Crystal & Symmetry & expt. & Theory & Lattice thermal conductivity along a at 300 K by the Boltzmann equation in r2SCAN [W/(m K)] & Lattice thermal conductivity along b at 300 K by the Boltzmann equation in r2SCAN [W/(m K)] & Lattice thermal conductivity along c at 300 K by the Boltzmann equation in r2SCAN [W/(m K)] & Free path beyond which half of the heat is carried at 300 K by the Boltzmann equation in r2SCAN [nm] & Mean lattice thermal conductivity with one isotope of each element at 300 K by the Boltzmann equation in r2SCAN [W/(m K)] & Share of the heat-carrying phonons' scattering that is by four-phonon collisions at 300 K by the Boltzmann equation in r2SCAN [%] \\
\hline
trigonal CaTiTeO$_{6}$ & P312 & - & r²SCAN & 8.46 & 8.46 & 4.55 & 29.6 & 7.25 & 3.8 \\
chalcopyrite BeSiAs2 & I-42d & - & r²SCAN & 123.53 & 123.53 & 124.89 & 383.8 & 125.18 & 13.8 \\
monoclinic GeSeS & P2$_{1}$/c & - & r²SCAN+rVV10 & 1.15 & 2.28 & 4.10 & 28.8 & 2.56 & 11.5 \\
Ag2Ta4O11 & R-3c & - & r²SCAN & 1.32 & 1.32 & 1.99 & 1.7 & 1.54 & 23.1 \\
orthorhombic SrZrO$_{3}$ & Pnma & thermal conductivity = 0.0226 W/(cm K) (ceramic, 298.2 K, 88% dense) & r²SCAN & 3.72 & 3.90 & 3.67 & 18.4 & 3.79 & 11.5 \\
monoclinic La$_{2}$Mo$_{3}$O$_{12}$ & C2/c & - & r²SCAN & 1.67 & 1.34 & 1.26 & 9.8 & 1.43 & 14.6 \\
cubic Ti$_{3}$GeO$_{8}$ & P$\bar{4}$3m & - & r²SCAN & 3.35 & 3.35 & 3.35 & 2.0 & 3.36 & 9.2 \\
chalcopyrite ZnSnAs2 & I-42d & thermal conductivity = 15 W/(m K) (chalcopyrite, 300 K) & r²SCAN+rVV10 & 17.69 & 17.69 & 18.68 & 249.9 & 18.51 & 11.9 \\
orthorhombic LiInS$_{2}$ & - & thermal conductivity = 0.076 W/(cm K), thermal conductivity = 7.6 W/(m K) (along c, 300 K) & r²SCAN+rVV10 & 5.92 & 6.10 & 7.29 & 101.6 & 6.48 & 12.0 \\
tetragonal Ga$_{2}$BiP & I$\bar{4}$2d & - & r²SCAN+rVV10 & 13.10 & 13.10 & 10.78 & 238.4 & 12.47 & 13.0 \\
tetragonal MgCdZn$_{2}$S$_{4}$ & I$\bar{4}$2m & - & r²SCAN+rVV10 & 11.28 & 11.28 & 9.64 & 193.3 & 11.19 & 14.9 \\
rhombohedral CdGa$_{4}$As$_{4}$S & R3m & - & r²SCAN & 19.36 & 19.36 & 9.46 & 93.5 & 16.43 & 12.6 \\
high-temperature LaBO$_{3}$ & - & - & r²SCAN & 2.95 & 2.53 & 1.76 & 9.7 & 2.51 & 18.4 \\
monoclinic Al$_{4}$GeO$_{8}$ & C2/m & - & r²SCAN & 16.35 & 41.34 & 20.21 & 51.2 & 27.34 & 2.7 \\
bismite (Bi$_{2}$O$_{3}$) & - & - & r²SCAN+rVV10 & 2.38 & 1.70 & 2.17 & 17.6 & 2.13 & 9.3 \\
orthorhombic Li$_{2}$MgGeO$_{4}$ & Pmn2$_{1}$ & - & r²SCAN & 24.68 & 11.63 & 19.88 & 52.9 & 19.72 & 3.6 \\
scheelite-type YAsO$_{4}$ & - & - & r²SCAN & 12.99 & 12.99 & 8.88 & 29.3 & 11.63 & 2.6 \\
palmierite-type Ba$_{3}$V$_{2}$O$_{8}$ & - & - & r²SCAN+rVV10 & 1.15 & 1.15 & 1.23 & 3.5 & 1.18 & 39.8 \\
tetragonal TlInSe$_{2}$ & - & - & r²SCAN+rVV10 & 0.40 & 0.40 & 1.49 & 4.1 & 0.77 & 32.0 \\
rhombohedral Lu$_{2}$(CN$_{2}$)$_{3}$ & R$\bar{3}$c & - & r²SCAN & 2.81 & 2.81 & 4.65 & 19.0 & 3.42 & 36.8 \\
monoclinic BiCuO$_{2}$ & P2$_{1}$/m & - & r²SCAN+rVV10 & 5.83 & 6.77 & 4.06 & 49.5 & 5.32 & 9.3 \\
orthorhombic Ca$_{2}$ZnP$_{2}$ & Cmc2$_{1}$ & - & r²SCAN+rVV10 & 4.50 & 2.12 & 3.11 & 34.8 & 3.28 & 5.4 \\
orthorhombic SrCdGa$_{4}$O$_{8}$ & Imm2 & - & r²SCAN & 1.48 & 1.46 & 1.24 & 3.0 & 1.39 & 20.1 \\
monoclinic K$_{2}$CN$_{2}$ & C2/m & - & r²SCAN & 2.40 & 2.22 & 2.71 & 5.5 & 2.54 & 35.0 \\